Calculated properties

* ordered Ga0.5Al0.5As0.5Sb0.5 (P3m1, No. 156): LDA unit cell dimension a 4.127 angstrom, cell length c 6.815 angstrom, D_calc 4.846 g/cc, mean nearest-neighbour distance 2.490 angstrom
* antifluorite Na2Se, +1% biaxial strain in the (110) plane: LDA E_strain 1.011 meV per atom, mean in-plane stress (negative in compression) 0.549 GPa
* cubic LaAlO3: PBE bulk elastic modulus 192 GPa [measured: LaAlO3 (R-3c): bulk modulus = 190 GPa]
* ordered Hf0.25Zr0.25Ti0.5O2 (I-4m2, No. 119): PBE+U calculated bandgap energy 3.6 eV